DFT results

We ran PBEsol on CsNdO₂ (space group R-3m) and found that its mass per unit volume is 6.692 g/cm3, its ⟨dNN⟩ is 2.549 Å, its unit cell dimension a is 3.615 Å, its c-axis length is 20.33 Å and its avg. NN distance at the O site (3 neighbors) is 2.374 Å. As measured, CsNdO2 (β-RbScO2 type, P-6m2) has a density of 6.28 g/cm³ (powder). We ran PET-OMAD-S (machine-learned potential) on Sc3GaN4 (space group Cmmm) (-1% biaxial strain in the (010) plane) and found that its lowest Γ-point phonon frequency excluding acoustic modes (imaginary reported as negative) is 81.17 cm^-1. When tetragonal rutile vanadium dioxide is calculated with vdW-DF-C09, the DOS near EF (about ±0.2 eV) is 0.508 states/eV per atom, the electron spin polarization in an energy window around EF is 90.83 % and the largest single-site spin moment (m_max) is 1.009 μB. When La2Cu3Ge (space group Pmm2) is calculated with HSE06, the computed band gap Eg is 0.00 eV. We ran HSE06 on LaPtAl₄Ge₂ (space group R-3m) and found that its DOS near EF (about ±0.2 eV) is 0.168 states/eV per atom, its G_VRH is 53.78 GPa, its Hill-averaged Young's modulus is 135.2 GPa, its second-order elastic constant C11 is 177.3 GPa, its second-order elastic constant C12 is 60.11 GPa and its second-order elastic constant C13 is 47.72 GPa. We ran r2SCAN on omega-Zr (space group P6/mmm) and found that its mass per unit volume is 6.547 g/cm3, its ⟨dNN⟩ is 2.992 Å, its unit cell dimension a is 5.039 Å, its c-axis length is 3.157 Å and its average distance from the Zr site to its first coordination shell is 3.218 Å. When it is measured, the density is 6.59 g/cm³ (ω) and a = 5.04, c = 3.132 Å (synchrotron X-ray diffraction). We ran PBEsol on K₂Li₂TeSe (space group Pmc2₁) and found that its polycrystalline P-wave velocity is 3.661 km s⁻¹, its polycrystalline transverse sound velocity is 2.163 km s⁻¹ and its Debye temperature ΘD from the average sound velocity is 241.8 K. When LuPd₂Ag (space group P4/mmm) is calculated with HSE06, the lowest Γ-point phonon frequency excluding acoustic modes (imaginary reported as negative) is 98.79 cm^-1. We ran HSE03 on VRu2Zn (space group P4/mmm) (-1.5% uniaxial strain along [110], other dimensions held) (remark: without LO-TO splitting) and found that its top zone-centre optical mode is 302 cm^-1. We ran PBEsol on InB₄P₃As₂ (space group Imm2) and found that its DOS near EF (about ±0.2 eV) is 0.043 states/eV per atom. We ran LDA on CaAg₂Ga (space group R-3m) and found that its DOS near EF (about ±0.2 eV) is 0.373 states/eV per atom and its average vF is 8.444 10⁵ m/s. When Ga₃Al₃P₂Sb₄ (space group P3m1) (lattice fixed to that of Ga₃Al₃As₂Sb₄) is calculated with PBEsol (remark: without LO-TO splitting), the top zone-centre optical mode is 395 cm^-1. We ran r2SCAN on τ-manganese aluminum (space group P4/mmm) and found that its magnetic moment per atom is 1.33 μB per atom. We ran r2SCAN on β-tungsten disilicide (-0.8% axial strain in the [11-20] direction) and found that its c-axis length is 6.625 Å, its mass per unit volume is 10.01 g/cm3, its ⟨dNN⟩ is 2.564 Å, its shortest Si–X distance (X in the first shell) is 2.558 Å, its distance from silicon to the furthest atom in its first coordination sphere is 2.671 Å and its average transverse strain is 0.157 %. As measured, unstrained WSi2 (CrSi2 type (C40), P6222) has a density of 10.12 g/cm³ (X-ray density). As measured, unstrained WSi2 (CrSi2 type, hexagonal, P6222) has a = 4.614, c = 6.414 Å (300 K). When Hg2Cu3S5 (space group R3m) is calculated with vdW-DF3-opt1, the enthalpy of formation is -0.20 eV/atom. When Zn₂SnSiAs₄ (space group I-42m) (biaxial ε∥ = -0.8%, (001) plane) is calculated with HSE06, the computed band gap Eg is 0.78 eV. When Ba₂ZnO₃ (space group Immm) (lattice fixed to that of Sr₂ZnO₃) is calculated with HSE06, the ⟨dNN⟩ is 2.175 Å and the avg. NN distance at the Ba site (7 neighbors) is 2.629 Å. We ran r2SCAN on PdCu₄ (space group I4/m) (+0.75% axial strain in the [001] direction) and found that its average transverse strain is -0.313 %. When In₅AlP₆ (space group P3m1) is calculated with GFN1-xTB (tight binding), the G_VRH is 26.08 GPa, the Hill-averaged Young's modulus is 69.36 GPa, the second-order elastic constant C11 is 103.5 GPa, the second-order elastic constant C12 is 51.23 GPa, the second-order elastic constant C13 is 43.08 GPa and the second-order elastic constant C33 is 130.3 GPa. We ran PET-OMAD-S (machine-learned potential) on RbTlBa₂Cl₆ (space group R3) and found that its G_VRH is 6.87 GPa, its Hill-averaged Young's modulus is 18.23 GPa, its second-order elastic constant C11 is 30.88 GPa, its second-order elastic constant C12 is 19.29 GPa, its second-order elastic constant C13 is 11.82 GPa and its second-order elastic constant C33 is 19.17 GPa. We ran EAM (force field) on MgTiAuAg (space group F-43m) and found that its lowest Γ-point phonon frequency excluding acoustic modes (imaginary reported as negative) is 102.4 cm^-1. We ran r2SCAN on Li₂BaAsP (space group I4mm) and found that its hole effective mass (harmonic mean over directions) is 0.462 m_0. We ran PBEsol on MgIn4As4Se (space group R3m) and found that its mean atomic volume is 27.9 Å³/atom. When BaFeTeO₆ (space group P312) is calculated with r2SCAN (remark: doubtful), the magnetic moment per atom is 0.44 μB per atom. When Ta₃S (space group Pm-3n) is calculated with HSE06, the DOS near EF (about ±0.4 eV) is 0.366 states/eV per atom and the highest Γ-point phonon frequency of the simulation cell is 265.0 cm^-1. We ran HSE06 on AgAlSiSe₄ (space group I-4) and found that its unit cell dimension a is 5.842 Å, its c-axis length is 10.23 Å, its mass per unit volume is 4.554 g/cm3 and its ⟨dNN⟩ is 2.360 Å. When CaAgAs (space group I4/mmm) (on the lattice of CaLiAs) is calculated with PBEsol, the lowest Γ-point phonon frequency excluding acoustic modes (imaginary reported as negative) is 77.45 cm^-1. When Mg2LaAg2 (space group I4/mmm) is calculated with PBEsol, the bulk resistivity at room temperature is 17.3 uOhm cm. When BaAg₂Sn₃ (space group P6/mmm) is calculated with r²SCAN+D3(BJ)-ATM (remark: doubtful), the DOS near EF (about ±0.2 eV) is 0.397 states/eV per atom. We ran r²SCAN-L on Ca₃At₂I₄ (space group P-1) (remark: doubtful) and found that its electron effective mass m* is 0.83 m_0. When HfTi3CN3 (space group Pm-3m) is calculated with HSE03, the Poisson's ratio (Voigt–Reuss–Hill average) is 0.224, the polycrystalline P-wave velocity is 8.489 km s⁻¹, the polycrystalline transverse sound velocity is 5.064 km s⁻¹ and the Debye temperature ΘD from the average sound velocity is 771.4 K. We ran LDA on InGa₃As₂Sb₂ (space group R3m) and found that its mean atomic volume is 26.4 Å³/atom.